Calculated properties

Task: estimate the r2SCAN, averaged at 300 K result for FeKSe2 in I-4m2, tetragonal.
Answer: mean hole mass 0.95 mₑ

Q: What does DFT-r2SCAN give for full-Heusler Pd2LiGe?
A: The net moment is 0.00 μB/atom.

Task: estimate the DFT-HSE06 result for ZnK2OS in Ima2, orthorhombic.
Answer: theoretical least direct gap 3.60 eV

Task: estimate the r2SCAN+rVV10 result for BeLiSb in F-43m, cubic.
Answer: net moment 0.00 μB/atom

Task: estimate the DFT (LDA) result for eta-Zn2Mg.
Answer: net moment 0.00 μB/atom

Task: estimate the r2SCAN+rVV10 result for HgBeCl3 in P-1.
Answer: volume 23.4 Å³/atom

Task: estimate the r2SCAN+rVV10 result for MgZrN2 in P-6m2.
Answer: volume 13.1 Å³/atom

Task: estimate the r2SCAN+rVV10 result for PbBaI in P4/nmm, tetragonal.
Answer: energy of formation -1.27 eV/atom

Task: estimate the DFT-HSE06 result for InY3Sb4O16 in P2, monoclinic.
Answer: theoretical band gap 3.63 eV

Q: What does DFT-r2SCAN give for Li4Ti11B6O12 in P-62m?
A: The density is 4.61 g/cm³, the energy above competing phases is 4 meV/atom, the cohesive energy is 6.28 eV/atom and the states at Fermi level is 0.16 per eV per atom.

Task: estimate the DFT-r2SCAN result for TiNd2O2N2 in P4_2/ncm, tetragonal (NM calculation) (remark: 4f levels left out).
Answer: theoretical least direct gap 0.72 eV

Task: estimate the r2SCAN+rVV10 result for LaB2C2 in P4/mbm, tetragonal.
Answer: spin polarisation of the current, negative for the minority spin 0.0 %, root-mean-square Fermi velocity 7.45 10⁵ m/s, lowest plasma frequency of any direction 3.64 eV, resistivity times mean free path 17.1 10⁻¹⁶ Ω m², resistivity times mean free path, along the best axis 14.6 10⁻¹⁶ Ω m² and resistivity times mean free path, along the worst axis 26.5 10⁻¹⁶ Ω m²

Task: estimate the r2SCAN, of the electrons alone, at long wavelengths result for NbP5O15 in C2, monoclinic.
Answer: refractive index 1.658 and birefringence 0.054

Task: estimate the DFT-r2SCAN result for ZrMgCl6 in Fm-3m, cubic (remark: without LO-TO splitting).
Answer: top optical phonon 367 cm-1

Task: estimate the DFT-r2SCAN result for potassium silicofluoride in P-3m1, trigonal.
Answer: electronic permittivity 1.95, lowest optical vibration at Γ 90 cm⁻¹ and highest vibration at Γ, with the longitudinal shift 809 cm⁻¹

Task: estimate the r2SCAN+rVV10 result for KGe5As5P2 in C2/m, monoclinic.
Answer: volume 24.0 Å³/atom

Task: estimate the DFT-r2SCAN result for TbRh2P2 in P4/nmm.
Answer: volume 15.9 Å³/atom

Task: estimate the DFT-r2SCAN result for KCrTe2 in R-3m.
Answer: mean electron mass 0.41 m_e

Task: estimate the r2SCAN+rVV10 result for BaLa2Te4 in P2/m.
Answer: energy of formation -1.87 eV/atom

Q: What does r2SCAN+rVV10 give for NeCs2PdBr6 in Fm-3m, cubic?
A: The net moment is 0.00 μB/atom.

Q: What does DFT-HSE06 give for SrSiN2 in I-42d, tetragonal?
A: The theoretical least direct gap is 4.77 eV.
As measured, SrSiN2 (P21/c) has an optical gap of 4.2 eV (roughly, at an unstated temperature).

Q: What does DFT-PBEsol give for alpha-PbMgNa2?
A: The energy of formation is -0.16 eV/atom.

Task: estimate the r2SCAN fit to orders, Monte Carlo result for orthorhombic lanthanum chromium oxide (transition: Néel).
Answer: Néel temperature by the fit to orders 207 K
In experiments on it, the Néel temperature is 295 K.

Q: What does DFT-r2SCAN give for IrLiCs2H6 in Fm-3m, cubic?
A: The theoretical least direct gap is 2.31 eV.

Task: estimate the HSE06+D3 result for AlGeSe in P2/m, monoclinic.
Answer: theoretical least direct gap 1.32 eV, density 4.16 g/cm³ and energy above competing phases 38 meV/atom

Q: What does r2SCAN+rVV10 give for Na3Hg in P63/mmc?
A: The energy of formation is -0.11 eV/atom.
Experiment gives Na3Hg (phase not stated) a formation enthalpy of -46.9 kJ/mol.

Q: What does DFT-r2SCAN give for CuPd2Mg in I4/mmm, tetragonal?
A: The net moment is 0.00 μB/atom.

Q: What does DFT-PBEsol give for NaLi3B4F16 in P2/m, monoclinic?
A: The energy of formation is -2.98 eV/atom.

Q: What does r2SCAN+rVV10 give for BiHF6 in P-1, triclinic?
A: The net moment is 0.00 μB/atom.

Task: estimate the DFT-PBEsol result for rock-salt hafnium monocarbide.
Answer: phonon-limited resistivity at 300 K along the best direction 13.35 μΩ cm, ratio of the highest to the lowest resistivity by direction 1.00, phonon-limited resistivity at 77 K by Ziman's formula 1.00 μΩ cm, rise of the phonon-limited resistivity with temperature at 300 K 0.51 % per K, Drude lifetime of the electrons at 300 K 29.1 fs and plasma energy in PBEsol 3.55 eV

Q: What does DFT-r2SCAN give for KNaI2O6 in P2_1, monoclinic?
A: The static permittivity is 8.7.

Q: What does DFT-r2SCAN give for InCu2Ti2 in P4/mbm, tetragonal (wavelength: 300, thickness: 10)?
A: The least plasma energy over polarisations is 1.09 eV, the ratio of the second-greatest to the greatest of the three principal plasma energies is 0.34, the reflectance at 300 nm is 37 %, the plasmonic quality −ε1/ε2 at 300 nm is 0.00, the lightness L* is 80 and the redness a* is 0.00.